DFT results

orthorhombic Sr₂TmNbO₆(010) surface (Imm2); r²SCAN+rVV10 (remark: from the mean of two faces 0.7 eV apart; about 1.1 eV more on a face of like energy; the crystal distorts in a learned potential; 4f levels left out); EA (semi-local DFT) 1.64 eV; IE (semilocal DFT) 5.20 eV
tetragonal Sr₃Sc₂O₆(001) surface (I4/mmm); r²SCAN+rVV10 (remark: about 0.5 eV more on a face of like energy); EA (semi-local DFT) 1.70 eV; IE (semilocal DFT) 4.67 eV
monoclinic Dy₃NTe₃(111̄) surface (P2₁/c); r²SCAN+rVV10 (remark: about 0.9 eV more on a face of like energy; 4f levels left out); EA (semi-local DFT) 3.72 eV; IE (semilocal DFT) 5.12 eV
RbSmGeSe4 (P212121), (001) surface; r²SCAN+rVV10 (remark: 4f levels left out); EA (semi-local DFT) 1.89 eV; IE (semilocal DFT) 3.91 eV
monoclinic YGa₃N₄(010) surface (Cm); r²SCAN+rVV10; EA (semi-local DFT) 2.54 eV; IE (semilocal DFT) 4.25 eV
Cu2CdGeTe3Se (Cm), (001) surface; r²SCAN+rVV10; EA (semi-local DFT) 4.40 eV; IE (semilocal DFT) 4.64 eV
Ag2ZnAlF7 (Imma), (011) surface; r²SCAN+rVV10 (remark: from the mean of two faces 0.5 eV apart); EA (semi-local DFT) 5.36 eV; IE (semilocal DFT) 7.52 eV
CsNdS2 (R-3m), (10-14) surface; r²SCAN+rVV10 (remark: 4f levels left out); EA (semi-local DFT) 2.37 eV; IE (semilocal DFT) 4.77 eV
GdNbO4 (I41/a), (001) surface; r2SCAN meta-GGA; EA (semi-local DFT) 3.23 eV; IE (semilocal DFT) 7.64 eV
KWSbO6 (Ima2), (100) surface; r²SCAN+rVV10 (remark: a learned potential puts a cut that couldn't be used 0.13 J/m² lower); EA (semi-local DFT) 3.80 eV; IE (semilocal DFT) 7.24 eV
Hg2OBr2 (P-1), (010) surface; r2SCAN meta-GGA; EA (semi-local DFT) 4.90 eV; IE (semilocal DFT) 7.21 eV
tetragonal Cd₄BeS₅(132) surface (I4̄); r²SCAN+rVV10; EA (semi-local DFT) 4.38 eV; IE (semilocal DFT) 6.40 eV
gamma-GeTe(100) surface (Pnma); r²SCAN+rVV10; EA (semi-local DFT) 4.13 eV; IE (semilocal DFT) 4.31 eV [experimental value: GeTe (R3m): electron affinity = 4.2 eV (2e+20 carriers per cm³, from Al-Al2O3-GeTe junction, tunnelling)]
CaZrN2 (R-3m), (10-14) surface; r2SCAN meta-GGA; EA (semi-local DFT) 2.64 eV; IE (semilocal DFT) 3.47 eV
β-SnSe (Cmcm), (010) surface; r²SCAN+rVV10 (remark: the crystal distorts in a learned potential); EA (semi-local DFT) 4.00 eV; IE (semilocal DFT) 4.33 eV [experimental value: SnSe (orthorhombic (GeS-type, Pnma)): electron affinity = 4.03 eV ((100) face, photoemission plus optical absorption), ionisation energy = 4.92 eV ((100) face, XPS secondary cut-off)]
triclinic Li₂C₂N₈·2H₂O(101) surface (P1̄); r²SCAN+rVV10; EA (semi-local DFT) 2.70 eV; IE (semilocal DFT) 7.32 eV
LuAlO₃ perovskite(100) surface; r²SCAN+rVV10 (remark: about 0.6 eV less on a face of like energy); EA (semi-local DFT) 0.36 eV; IE (semilocal DFT) 7.15 eV
CuPN2 (I-42d), (102) surface; r²SCAN+rVV10 (remark: a learned potential puts a cut that couldn't be used 0.13 J/m² lower); EA (semi-local DFT) 3.52 eV; IE (semilocal DFT) 5.60 eV
tetragonal ZnBeGe₂N₄(110) surface (I4̄); r2SCAN meta-GGA (remark: from the mean of two faces 0.6 eV apart); EA (semi-local DFT) 3.37 eV; IE (semilocal DFT) 6.32 eV
monoclinic NaTlO(100) surface (C2/m); r²SCAN+rVV10; EA (semi-local DFT) 3.19 eV; IE (semilocal DFT) 4.21 eV
Ag(C5H5N)(SCN) (P212121), (101) surface; r²SCAN+rVV10 (remark: about 1.2 eV less on a face of like energy); EA (semi-local DFT) 2.67 eV; IE (semilocal DFT) 5.24 eV
BaHgS2 (Pmc21), (120) surface; r²SCAN+rVV10; EA (semi-local DFT) 3.19 eV; IE (semilocal DFT) 4.63 eV
scheelite-type BaMoO₄(001) surface (I4₁/a); r²SCAN+rVV10; EA (semi-local DFT) 2.80 eV; IE (semilocal DFT) 7.27 eV
rhombohedral HgInPSe(112̄0) surface (R3m); r²SCAN+rVV10; EA (semi-local DFT) 5.03 eV; IE (semilocal DFT) 5.33 eV
CuAu-ordered GaSb₀.₅As₀.₅(100) surface; r²SCAN+rVV10 (remark: about 0.5 eV less on a face of like energy); EA (semi-local DFT) 4.33 eV; IE (semilocal DFT) 4.74 eV
monoclinic Ga₂AlAsSe₃(001) surface (Cm); r²SCAN+rVV10 (remark: from the mean of two faces 0.7 eV apart); EA (semi-local DFT) 4.74 eV; IE (semilocal DFT) 5.60 eV
trigonal Hg₃SiO₂F₆(011̄2) surface (P3̄m1); r²SCAN+rVV10 (remark: about 0.5 eV less on a face of like energy; a learned potential puts a cut that couldn't be used 0.11 J/m² lower); EA (semi-local DFT) 6.37 eV; IE (semilocal DFT) 8.82 eV
tetragonal Li₂CdSiSe₄(001) surface (I4̄2m); r²SCAN+rVV10; EA (semi-local DFT) 2.52 eV; IE (semilocal DFT) 4.83 eV
Na2ZrI6 (R-3), (0001) surface; r²SCAN+rVV10; EA (semi-local DFT) 4.42 eV; IE (semilocal DFT) 6.38 eV
tetragonal Zn₃P₂S₈(111) surface (P4̄n2); r²SCAN+rVV10; EA (semi-local DFT) 3.60 eV; IE (semilocal DFT) 6.24 eV
orthorhombic Y₂Te₃(010) surface (Fddd); r²SCAN+rVV10; EA (semi-local DFT) 4.27 eV; IE (semilocal DFT) 5.14 eV
rhombohedral BaSnF₆(112̄0) surface (R3̄); r²SCAN+rVV10; EA (semi-local DFT) 3.61 eV; IE (semilocal DFT) 9.98 eV